Computed values

* AlGa6InN8 (space group Pm, no. 6), (010)-plane biaxial strain: +1%, cell clamped out of plane: HSE06@PBE theoretical direct gap E_g,dir 2.545 eV
* S3SeZn4 (space group P3m1, no. 156): HSE06@PBE theoretical direct gap E_g,dir 2.732 eV
* PtS4Zr (space group P2/m, no. 10), (100)-plane biaxial strain: -3%, cell clamped out of plane: GW (G₀W₀@PBE) theoretical direct gap E_g,dir 1.071 eV
* AsLi3 (space group P63/mmc, no. 194): HSE06@PBE theoretical direct gap E_g,dir 2.462 eV
* B2NP (space group R3m), +1.6% biaxial strain in the (11-20) plane, other dimensions held: LDA (remark: doubtful: the gap is so narrow that the bands may be crossed or inverted) theoretical direct gap E_g,dir 1.439 eV
* SnSi5C6 (space group P3m1), -0.75% biaxial strain in the (10-10) plane: HSE06@PBE theoretical direct gap E_g,dir 3.543 eV
* NaCl-type LaN, under biaxial strain of +1% in the (001) plane: r2SCAN theoretical direct gap E_g,dir 0.156 eV
* GaAlAs2 (space group C222), +3% biaxial strain in the (010) plane: HSE06 theoretical direct gap E_g,dir 1.286 eV
* AlAsInP (space group P3m1, no. 156): LDA theoretical direct gap E_g,dir 0.682 eV
* O3W (space group Pm-3m, no. 221): GW (G₀W₀@PBE) theoretical direct gap E_g,dir 2.229 eV; vs experiment: O3W (P21/c): smallest direct gap 3.5 eV (direct optical gap, photoelectrochemical)
* Mo3Se8W (space group Pmm2, no. 25), [100] axis strained uniaxially by +0.75%: HSE06@PBE theoretical direct gap E_g,dir 1.545 eV
* SiO2 (space group Fd-3m): GW (G₀W₀@PBE) theoretical direct gap E_g,dir 8.493 eV; vs experiment: SiO2 (P42/mnm): optical gap 8.75 eV (single crystal, 290 K, optical absorption threshold)